We ran SevenNet-0 (machine-learned potential) on Cu2PbSnTe4 (I-4, #82) (+2.4% biaxial strain in the (100) plane) and found that its energy relative to the unstrained structure is 2.928 meV/atom and its mean in-plane normal stress in the tension-positive convention is 0.576 GPa.

We ran MACE-MPA-0 (machine-learned potential) on RuIr2Co3 (P3m1, #156) and found that its bulk modulus K is 278 GPa.

When Sn2HfTiO6 (Amm2, #38) is calculated with PBEsol, the orientationally averaged effective hole mass (harmonic average) is 0.488 m_e.

We ran PBE on ZrTiH2 (Pm, #6) and found that its density of states within about 0.4 eV of the Fermi energy is 0.640 states/eV per atom.

When SnC (R3m) is calculated with SevenNet-l3i5 (machine-learned potential), the average volume per atom is 16.4 Å³ per atom.

We ran PBE on TiFeO3 (R3c, #161) (remark: not the ground state) and found that its average volume per atom is 10.5 Å³ per atom. Measurements on TiFeO3 (R-3) find a volume of 10.53 Å³/atom (diffraction).

When Zr4S5Se3 (Pm) is calculated with PBE, the calculated direct band gap is 0.466 eV.

We ran r2SCAN on Ca2LiGe (F-43m, #216) and found that its heat of formation is -0.18 eV atom⁻¹.

We ran r2SCAN on SiGe (Cc, #9) and found that its calculated electronic band gap is 0.74 eV. In the lab, Si0.5Ge0.5 (alloy, amorphous) shows an optical gap of 1.45 eV (film, hydrogenated a-Si,Ge:H, about 50 at.% Ge, glow discharge, Tauc plot).

When La2Ti2O5Se (P4/mmm, #123) is calculated with MACE-MPA-0 (machine-learned potential) (remark: without LO-TO splitting), the top zone-centre optical mode is 602 cm⁻¹.

When Ni3SSe2 (Cmcm, #63) is calculated with PBE, the heat of formation is -0.17 eV atom⁻¹.

When aluminum arsenide (AlAs) (on the lattice of AlP) is calculated with PW91, the calculated electronic band gap is 1.40 eV. Measurements on unstrained AlAs (zinc blende, F-43m) find a band gap of 2.1 eV (photoresponse of surface barrier contact).

We ran PBEsol on LaBiAl2O6 (I-42m, #121) (remark: doubtful: it includes the strain energy of another functional's geometry) and found that its heat of formation is -2.86 eV atom⁻¹.

We ran PBEsol on CoPt2Ni (Cm, #8) (-1.5% uniaxial strain along [100]) and found that its net magnetization is 0.80 μ_B/atom.

We ran HSE06 on SrAg4PbO4 (C2, #5) (+1.5% biaxial strain in the (010) plane) and found that its calculated electronic band gap is 2.94 eV.

When Al4P2AsSb (P-42m, #111) is calculated with LDA, the heat of formation is -0.44 eV atom⁻¹.